Task: estimate the PBE result for LiCu3In2 in P-3m1.
Answer: cell volume per atom 18.8 Å³ per atom

Task: estimate the PBE+D3 result for C6 Si5 Sn1 in P3m1.
Answer: calculated smallest valence-to-conduction band gap at the same k-point 2.478 eV

Q: What does PBE give for wurtzite GaN in P63mc?
A: The Debye temperature (elastic) is 606.5 K.
In experiments on it, the Debye temperature is 600 K (298 K).

Q: What does MACE-MPA-0 (machine-learned potential) give for FePt in R-3m?
A: The cell volume per atom is 14.2 Å³ per atom.
As measured, FePt (P4/mmm) has a volume of 13.80 Å³/atom (diffraction).

Task: estimate the PBE result for Al1 Cr4 Cu1 S8 in F-43m (-1.5% biaxial strain in the (001) plane).
Answer: mass density 3.788 g/cm^3, average nearest-neighbor distance 2.307 Å, minimum distance from S to its nearest neighbors 2.284 Å, maximum first-shell bond length around sulfur 2.458 Å and strain perpendicular to the (001) plane 1.399 %

Q: What does PBE give for AuSbZr2O6 in P4/mmm?
A: The cell volume per atom is 13.9 Å³ per atom.

Q: What does vdW-DF-cx give for NbWSi4 in Amm2?
A: The enthalpy of formation is -0.21 eV atom⁻¹.

Q: What does PET-MAD-S 1.6 (machine-learned potential) give for Pb3Ge5 in Cm?
A: The cell volume per atom is 29.8 Å³ per atom.

Q: What does GW (G0W0@PBE) give for K1 La1 O6 Ti2 in P4/mmm?
A: The calculated VBM–CBM gap is 3.32 eV.

Q: What does MACE-MPA-0 (machine-learned potential) give for Ge2 Hf1 Ti1 in Cmmm?
A: The cell volume per atom is 17.4 Å³ per atom.

Q: What does PBE give for Al1 As8 Ga4 In3 in Pm (-1% biaxial strain in the (001) plane)?
A: The cell volume per atom is 25.5 Å³ per atom.

Task: estimate the LDA result for Ag1 O3 P1 in R3m.
Answer: calculated smallest valence-to-conduction band gap at the same k-point 1.396 eV

Task: estimate the LDA result for Bi1 Zn1 in Pbca (+1.6% biaxial strain in the (001) plane).
Answer: density of states within about 0.4 eV of the Fermi energy 0.144 states/eV per atom

Task: estimate the HSE03 result for TlGaPAs in Pmm2.
Answer: calculated VBM–CBM gap 0.00 eV

Q: What does r2SCAN+D3(BJ) give for Al1 B7 N8 in Fmm2 (at 2 GPa)?
A: The cell volume per atom is 8.9 Å³ per atom.

Task: estimate the PBEsol result for Al1 K1 O6 Ru2 in Imm2 (+1% biaxial strain in the (001) plane).
Answer: cell volume per atom 10.8 Å³ per atom